Computed values

## AgZnCl3 (Cmc21)
HSE06+D3(BJ) results
theoretical smallest valence-to-conduction band gap at the same k-point: 3.931 eV
orientationally averaged effective hole mass (harmonic average): 2.369 m0

## ordered SrSe0.5Te0.5 (R-3m), fixed Ca2SeTe cell
HSE06 results
theoretical smallest valence-to-conduction band gap at the same k-point: 2.885 eV

## Li2GaBTe4 (I-4)
HSE06 results
theoretical smallest valence-to-conduction band gap at the same k-point: 2.596 eV

## Pb2ScNbO6 (P4/mmm), on the lattice of Pb2AlNbO6
HSE06 results
theoretical smallest valence-to-conduction band gap at the same k-point: 2.107 eV
experiment: unstrained Pb2ScNbO6 (alloy, Pm-3m): band gap = 3.2 eV (optical absorption edge)

## Sc2AlN3 (Pmmm)
PBEsol results
theoretical smallest valence-to-conduction band gap at the same k-point: 0.277 eV

## SiCl3 (R-3), at 2 GPa
RS-DDH results
theoretical smallest valence-to-conduction band gap at the same k-point: 7.974 eV

## SrSiN2 (Cmce), fixed BaSiN2 cell
HSE06 results
theoretical smallest valence-to-conduction band gap at the same k-point: 3.435 eV
experiment: unstrained SrSiN2 (P21/c): optical gap = 4.2 eV (roughly, at an unstated temperature)

## ordered BeS0.5Se0.5 (P-4m2)
DD-r²SCANH results
theoretical smallest valence-to-conduction band gap at the same k-point: 4.186 eV

## ScInCO (R-3m)
sX-LDA results
theoretical smallest valence-to-conduction band gap at the same k-point: 0.229 eV

## CsLiHgS2 (I-4m2), on the lattice of CsLiHgSe2
DD-r²SCANH results
theoretical smallest valence-to-conduction band gap at the same k-point: 2.473 eV

## SnSb2Te4 (R-3m), biaxially strained by +2.4% in the (0001) plane
HSE06 results
theoretical smallest valence-to-conduction band gap at the same k-point: 0.422 eV

## Mg6ZnO7 (I4/mmm)
HSEsol results
theoretical smallest valence-to-conduction band gap at the same k-point: 5.478 eV

## cadmium cyanamide (R-3m), uniaxially strained by +0.75% along [1-100]
HSE06@PBE results
theoretical smallest valence-to-conduction band gap at the same k-point: 3.572 eV

## ScGa4AlSb6 (P3m1)
r²SCAN+D3(BJ)+SOC results
theoretical smallest valence-to-conduction band gap at the same k-point: 0.544 eV

## ScAl5N6 (P-4m2), +1.6% (110) biaxial strain, out-of-plane dimension fixed
evGW@r²SCAN results
theoretical smallest valence-to-conduction band gap at the same k-point: 4.625 eV

## ordered In0.6Al0.4As0.2Sb0.8 (R3m)
PBEsol0+SOC results
theoretical smallest valence-to-conduction band gap at the same k-point: 0.661 eV